compound  space group  case  functional  remark  result  measured
FeB  Pnma  -1% uniaxial strain along [001]  GGA-PBEsol  -  maximum distance from Fe to its first-shell neighbors 2.125 Å; mean lateral strain ε_lat 0.310 %  -
CaB2VO6  P-1  -  r²SCAN  -  magnetization M 0.10 μB per atom  -
ordered Sb2Se0.5S0.5  P-3m1  -  PBE+D3(BJ)  -  calculated bandgap 0.00 eV  -
BeFeNi2  P4/mmm  +1.5% biaxial strain in the (001) plane  GGA-PBE  -  magnetization M 0.81 μB per atom  -
SnGeSi  P-3m1  -2.25% uniaxial strain along [11-20]  GGA-PBEsol  -  average DOS within approximately ±0.2 eV of the Fermi level 0.069 states/eV per atom  -
MgGeO3 ilmenite  -  -  DFT-LDA  -  density ρ 5.065 g/cc; average nearest-neighbor distance ⟨d_NN⟩ 1.887 Å; a-axis length 4.919 Å; lattice parameter c 13.61 Å; mean distance between the germanium site and the 6 closest atoms 1.901 Å  density 4.97 g/cm³ (ilmenite), a = 4.94, c = 13.76 Å (hexagonal, single crystal)
Pb2FeTaO6  P4/mmm  -2% biaxial strain in the (100) plane  GGA-PBE  -  lattice parameter c 8.082 Å; density ρ 9.717 g/cc; average nearest-neighbor distance ⟨d_NN⟩ 2.108 Å; smallest first-neighbour distance of oxygen 1.954 Å; maximum distance from O to its first-shell neighbors 2.059 Å; (100) out-of-plane strain 1.386 %  -
MgSnAs2  R3m  -0.75% uniaxial strain along [11-20]  GGA-PBEsol  -  mean lateral strain ε_lat 0.257 %  -
Sc5Al2N7  R-3m  -  GGA-PBE  -  density ρ 4.191 g/cc; average nearest-neighbor distance ⟨d_NN⟩ 2.193 Å; a-axis length 3.114 Å; lattice parameter c 53.34 Å; mean distance between the aluminum site and the 6 closest atoms 2.132 Å  -
ordered AlP0.75Sb0.25  Amm2  -  PET-OMAD-S (machine-learned potential)  -  volume per atom 22.4 Å3/atom  -
CuP2  P21/c  +1% biaxial strain in the (010) plane  GGA-PBE  doubtful  (010) out-of-plane strain -0.794 %  -
InSbSTe2  R3m  -  PET-MAD-S 1.6+D3(BJ) (machine-learned potential)  without LO-TO splitting  top zone-centre optical mode 211 cm^-1  -
Zn2NBr  P3m1  -  PBE+D3(BJ)  -  elastic constant C44 3.29 GPa; VRH Poisson's ratio 0.349  -
K3NaCrCl6  R-3m  at 4 GPa  HSE  -  magnetization M 0.36 μB per atom  -
Mg2SnSiO6  R3  -  GGA-PBEsol  -  Debye temperature from elastic wave velocities 682.3 K  -
open-framework Si (Si24)  Cmcm  -  CHGNet 0.3.0 (machine-learned potential)  -  volume per atom 22.2 Å3/atom  Si (Fd-3m): volume 20.02 Å³/atom (298 K, diffraction)
Ta2MoCo9  R3m  -  revPBE  -  average DOS within approximately ±0.4 eV of the Fermi level 0.947 states/eV per atom  -
ordered Zr0.25Ti0.75Si2  Amm2  -  PET-MAD-S 1.6 (machine-learned potential)  -  formation energy from the elements -0.56 eV per atom  -
HfSn3O8  Pmmm  at 1.5 GPa  GGA-PBEsol  -  CBM effective mass 0.20 m_e  -
SiO2  Ima2  +0.5% biaxial strain in the (001) plane  GGA-PBEsol  doubtful  hole effective mass (harmonic mean over directions) 3.642 m_e  -
Fe2SiP  Pmc21  spins alternating (100) planes  GGA-PBE  -  volume per atom 11.3 Å3/atom  -
Ti3Pt2CuAl6  Imm2  -  DFT-LDA  -  average DOS within approximately ±0.4 eV of the Fermi level 0.525 states/eV per atom  -
Mg6S5Se  P3m1  -  PBE+D3(BJ)  -  volume per atom 22.8 Å3/atom  -
In2AlN3  P63mc  -  PBE0@PBE  -  calculated min. direct gap 2.105 eV  -
beta-Co  -  spins alternating (001) planes  GGA-PBEsol  -  volume per atom 9.8 Å3/atom  Co (Fm-3m): volume 11.13 Å³/atom (291 K, diffraction)
InSe  I4/mcm  -  SCAN  -  calculated bandgap 0.24 eV  InSe (phase not stated): band gap 1.2 eV
KLiTaNbO6  C2  -  MACE-MPA-0 (machine-learned potential)  -  volume per atom 14.6 Å3/atom  -
Ho2Co3C6  Cmmm  -  GGA-PBE  -  volume per atom 9.2 Å3/atom  -
Nb5As6  P63/mcm  -  PET-OMat-S (machine-learned potential)  -  lowest q = 0 optical phonon frequency ν_opt (minus sign if imaginary) -74.44 cm^-1  -
NbC  P-6m2  on the lattice of NbN  PET-MAD-S 1.6 (machine-learned potential)  -  lowest q = 0 optical phonon frequency ν_opt (minus sign if imaginary) 453.4 cm^-1  -
LuGa2AlO6  R3  R3 order with 23% unlike pairs  SevenNet-l3i5 (machine-learned potential)  -  volume per atom 10.5 Å3/atom  -
ordered Zr0.75Hf0.25O2  P-4m2  +2.25% biaxial strain in the (001) plane  GGA-PBEsol  -  a-axis length 3.658 Å; lattice parameter c 10.24 Å; density ρ 7.027 g/cc; average nearest-neighbor distance ⟨d_NN⟩ 2.093 Å; smallest first-neighbour distance of oxygen 2.086 Å; maximum distance from O to its first-shell neighbors 2.096 Å  -